Simulation summary

tetragonal MnFeSn4 (space group P4/m, #83) / r2SCAN / modulus of rigidity (G): 46 GPa / elastic modulus: 111 GPa
C54 NbSi2 (space group Fddd) / r2SCAN / modulus of rigidity (G): 130 GPa / elastic modulus: 310 GPa [measured: NbSi2 (P6222): shear modulus = 153.2 GPa (single crystal, resonant ultrasound spectroscopy), Young's modulus = 362 GPa]
monoclinic Be2GaAlAs2Te2 (space group Pm, #6) / r2SCAN+rVV10 / modulus of rigidity (G): 43 GPa / elastic modulus: 107 GPa
Sc2MnAl3 (space group P63/mmc) / r2SCAN / modulus of rigidity (G): 76 GPa / elastic modulus: 178 GPa
monoclinic MgBe2(PO4)2 (space group P21/c, #14) / r2SCAN / modulus of rigidity (G): 64 GPa / elastic modulus: 161 GPa
Ca2NiF6 (space group P-3) / r2SCAN+U+rVV10 / modulus of rigidity (G): 52 GPa / elastic modulus: 135 GPa
trigonal Li2Sc2Zr5N8 (space group P-3m1, #164) / r2SCAN / modulus of rigidity (G): 137 GPa / elastic modulus: 335 GPa
hexagonal WCoP (space group P-62m, #189) / r2SCAN / modulus of rigidity (G): 140 GPa / elastic modulus: 362 GPa
CeB (space group Cmcm) / r2SCAN / modulus of rigidity (G): 27 GPa / elastic modulus: 68 GPa
cubic Ta4Ni7Al4 (space group P-43m, #215) / r2SCAN / modulus of rigidity (G): 74 GPa / elastic modulus: 198 GPa
WMn4Ni8Hg8 (space group P4/m) / r2SCAN / modulus of rigidity (G): 29 GPa / elastic modulus: 75 GPa
orthorhombic CsHf8GaSi5Te2 (space group Amm2, #38) / r2SCAN+rVV10 / modulus of rigidity (G): 59 GPa / elastic modulus: 147 GPa
tetragonal SrZrSb (space group P4/nmm, #129) / r2SCAN / modulus of rigidity (G): 32 GPa / elastic modulus: 81 GPa
LaCuBi2 (space group P4/nmm) / r2SCAN+rVV10 / modulus of rigidity (G): 27 GPa / elastic modulus: 71 GPa
Mg3Pt (space group P63/mmc) / r2SCAN / modulus of rigidity (G): 25 GPa / elastic modulus: 68 GPa
MnAl2O4 spinel (space group Fd-3m) / r2SCAN+U / modulus of rigidity (G): 84 GPa / elastic modulus: 221 GPa [measured: shear modulus = 88.7 GPa (single crystal, Brillouin scattering)]